[optB88-vdW] LuCo3 in R-3m: formation energy = -0.25 eV/atom
[r2SCAN+D4] MnSn2 in I4/mcm: formation energy = -0.02 eV/atom; vs measured: formation enthalpy -27.4 kJ/mol (tetragonal, 298 K)
[OFR2] Ag8GeS6 in Pna21 (remark: it relaxed far from the starting structure): formation energy = -0.17 eV/atom; vs measured: formation enthalpy -310 kJ/mol (298 K, EMF)
[SCAN] D024 TiPd3: formation energy = -0.70 eV/atom; vs measured: formation enthalpy -260 kJ/mol
[r2SCAN+D3] Pb5S2I6 in C2/m: formation energy = -0.73 eV/atom
[rVV10] SiP2O7 in Pa-3: formation energy = -2.29 eV/atom
[PBE0] perovskite LaInO3: formation energy = -2.63 eV/atom
[optB88-vdW] CsCl-type NH4Cl in P-43m: formation energy = -0.64 eV/atom; vs measured: NH4Cl (solid, Pm-3m): formation enthalpy -314.4 kJ/mol, or -0.5431 eV/atom (298 K)